In the lab, CuLaO2 (R-3m) shows a volume of 18.10 Å³/atom (diffraction). Calculations on CuLaO2 [Pmma] with PBEsol yield a mean atomic volume of 15.7 Å3/atom.

In experiments on unstrained BaF2 (Fm-3m), the volume is 19.86 Å³/atom (diffraction). With PET-OMAD-S (machine-learned potential), we obtain for cubic BaF2 (-3% biaxial strain in the (001) plane) a mean atomic volume of 18.9 Å3/atom.